tetragonal copper cadmium germanium selenide, substitutional Ga on the Ge site, 1 of 4 replaced
functional: DFT-HSE06
theoretical gap between the highest occupied and lowest unoccupied levels: 0.000 eV

BaSrCu [P1]
functional: DFT-HSE06
remark: doubtful
theoretical gap between the highest occupied and lowest unoccupied levels: 0.089 eV

Al4NP3 [R3m], substitutional Sb on the P site (site 3 of 3), 1 of 12 replaced
functional: r2SCAN+rVV10
theoretical gap between the highest occupied and lowest unoccupied levels: 0.052 eV

Ta3VN4 [P-6m2], neutral N interstitial, 32-atom simulation cell
functional: DFT-HSE06
theoretical gap between the highest occupied and lowest unoccupied levels: 0.000 eV

Cu3Nb2O8 [P-1]
functional: HSE12
remark: not the ground state
theoretical gap between the highest occupied and lowest unoccupied levels: 3.833 eV
maximum spin magnetic moment on a single atom: 0.792 μ_B
lab value: ordered moment 0.89 μB (for Cu, the larger of two copper sites' moments, at 1.6 K, by neutron diffraction, on a powder)

ordered Mg0.75Hg0.25S [Cmmm], substitutional P on the S site (next to 2 Hg and 4 Mg), 1 of 16 replaced
functional: B1WC
theoretical gap between the highest occupied and lowest unoccupied levels: 0.000 eV

MgCd5S4Te2 [P3m1], neutral Te monovacancy (next to 1 Cd and 3 Mg), 36-atom simulation cell
functional: DFT-r2SCAN
theoretical gap between the highest occupied and lowest unoccupied levels: 0.119 eV

CaTeO4 (calcium tellurate) [Pbcn], substitutional Cu on the Ca site, 1 of 8 replaced
functional: DFT-HSE06
theoretical gap between the highest occupied and lowest unoccupied levels: 3.352 eV
net μ_spin per cell: 1 μ_B
maximum spin magnetic moment on a single atom: 0.798 μ_B

K3MoO3F3 [R3], substitutional Cl on the O site, 1 of 12 replaced
functional: DD-RSH-CAM
theoretical gap between the highest occupied and lowest unoccupied levels: 6.178 eV
net μ_spin per cell: 1 μ_B
maximum spin magnetic moment on a single atom: 0.811 μ_B

Ga4NP2As [Pmm2], neutral As vacancy, 32-atom cell
functional: DFT-HSE06
theoretical gap between the highest occupied and lowest unoccupied levels: 0.000 eV

pyrite-type plumbic oxide, substitutional Ge on the Pb site, 1 of 16 replaced
functional: DFT-HSE06
theoretical gap between the highest occupied and lowest unoccupied levels: 0.000 eV

SnGe3STe3 [Pm], substitutional Sb on the Te site (next to 6 Ge), 1 of 12 replaced
functional: DFT-r2SCAN
theoretical gap between the highest occupied and lowest unoccupied levels: 0.000 eV

Cu6MnWSe8 [P-4m2], neutral Se-on-Cu antisite defect (site 2 of 3), 32-atom simulation cell
functional: r2SCAN+rVV10
theoretical gap between the highest occupied and lowest unoccupied levels: 0.000 eV

In4NAs3 [P-4m2]
functional: DFT-HSE06
theoretical gap between the highest occupied and lowest unoccupied levels: 0.000 eV

Pb7S5SeTe [Imm2], neutral Te-on-Pb antisite (site 7 of 7), 28-atom cell
functional: DFT-PBEsol
theoretical gap between the highest occupied and lowest unoccupied levels: 0.000 eV

Sn2Ge3Si7 [Pm], neutral Si monovacancy (site 1 of 7), 24-atom simulation cell
functional: mBEEF
theoretical gap between the highest occupied and lowest unoccupied levels: 0.000 eV